Calculated properties

Q: What does DD-PBE0+SOC give for In3Ga2Al2P7 (space group I-4m2, No. 119) (using the In3Ga2Al2As7 cell parameters)?
A: The calculated smallest direct gap is 1.203 eV.

In experiments on unstrained HfB2 (P6/mmm), the volume is 9.90 Å³/atom (diffraction).
Task: estimate the r²SCAN+D3(BJ)+SOC result for hexagonal hafnium diboride (under biaxial strain of +2.25% in the (10-10) plane).
Answer: atomic volume 10.1 Å³ per atom

Task: estimate the DFT (r2SCAN) result for Zn2Cd4SeTe5 (space group P3m1).
Answer: softest optical mode frequency at q = 0 (negative if unstable) 20.49 cm^-1

Q: What does rev-vdW-DF2 give for HfZrPtSe6 (space group P3m1, No. 156) (+1% (0001) biaxial strain, out-of-plane dimension fixed)?
A: The strain energy is 2.289 meV per atom and the average in-plane stress (σ_xx + σ_yy)/2 (tensile > 0) is 1.508 GPa.

Q: What does HSE03+SOC give for CaHfIr (space group P4/nmm)?
A: The calculated energy gap is 0.00 eV.

Q: What does DFT (PBEsol) give for CrTiSi3C5 (space group P3m1, No. 156)?
A: The incompressibility is 202 GPa.

Q: What does DFT (r2SCAN) give for SrNiSeO6 (space group P312, No. 149) (under 2 GPa)?
A: The (V − V_0)/V_0 is -1.638 %.

Q: What does DFT (PBEsol) give for Hf2GaP (space group Cmcm)?
A: The DOS within ~0.2 eV of E_F is 0.383 states/eV per atom, the G_VRH is 61.96 GPa, the VRH Young's modulus is 162.1 GPa, the Poisson's ratio (Hill) is 0.308, the longitudinal wave speed c_L in a polycrystal is 4.579 km/s and the S-wave velocity of the polycrystalline material is 2.410 km/s.

Q: What does hybrid DFT (HSE06) give for NbPdS2 (space group R-3m, No. 166)?
A: The calculated energy gap is 0.00 eV.

Task: estimate the DFT (r2SCAN) result for Sr2In2PAs (space group P-6m2) (on the lattice of Sr2Au2PAs).
Answer: DOS within ~0.2 eV of E_F 0.467 states/eV per atom

Q: What does SevenNet-0 (machine-learned potential) give for Y2RuTe (space group R-3m, No. 166) (remark: without LO-TO splitting)?
A: The highest Γ-point phonon frequency is 151 cm^-1.

Task: estimate the hybrid DFT (HSE06) result for AuGe (space group P63/mmc).
Answer: atomic volume 19.6 Å³ per atom

Q: What does hybrid DFT (HSE06) give for ordered Zn0.25Cd0.75S0.25Se0.5Te0.25 (space group Cm, No. 8) (+3% uniaxial strain parallel to [010])?
A: The softest optical mode frequency at q = 0 (negative if unstable) is 36.76 cm^-1.

Task: estimate the DFT (PBEsol) result for HfPtSi (space group P63mc, No. 186).
Answer: electrical resistivity at 300 K 55.1 uOhm cm

Q: What does DFT-LDA give for HfTiN2 (space group Pmma) (on the lattice of HfMoN2)?
A: The calculated energy gap is 0.00 eV.

Task: estimate the r²SCAN+D3(BJ)+SOC result for RbZnGaBr6 (space group P312, No. 149) (remark: doubtful).
Answer: hole effective mass (harmonic mean over directions) 1.819 m_e

Q: What does DFT (PBEsol) give for TiNi4Al5 (space group P4/mmm) (on the lattice of CoNi4Al5)?
A: The DOS within ~0.2 eV of E_F is 0.451 states/eV per atom.

Task: estimate the DFT-LDA result for Na2YSbTe4 (space group P2/m, No. 10).
Answer: hole effective mass (harmonic mean over directions) 0.306 m_e

Q: What does PBEsol+DMFT give for L12 MnNi3 (space group Pm-3m)?
A: The maximum dynamically screened moment of a d shell in the paramagnetic state is 3.440 μ_B and the largest instantaneous d-shell magnetic moment is 3.621 μ_B.

In experiments on Y2C (R-3m), the band gap is 0 eV (metallic, no gap).
Q: What does rev-vdW-DF2 give for diyttrium carbide electride?
A: The calculated energy gap is 0.00 eV.

Task: estimate the DFT-LDA result for ordered Hf0.5Zr0.5Se5 (space group Amm2, No. 38) (remark: doubtful: it includes the strain energy of another functional's geometry).
Answer: heat of formation -0.69 eV atom⁻¹

Q: What does DFT (PBEsol) give for Ge4RuP4 (space group P1) (+3% biaxial strain in the (001) plane) (remark: without LO-TO splitting)?
A: The highest Γ-point phonon frequency is 398 cm^-1.

Task: estimate the rVV10 result for ordered Hf0.5Zr0.5SeTe (space group Cm, No. 8) (+3% (100) biaxial strain, out-of-plane dimension fixed).
Answer: softest optical mode frequency at q = 0 (negative if unstable) 50.85 cm^-1

Q: What does r²SCAN+D3(BJ)-ATM give for Sr3PBr3 (space group Pm-3m)?
A: The electron effective mass m* is 0.41 m_e.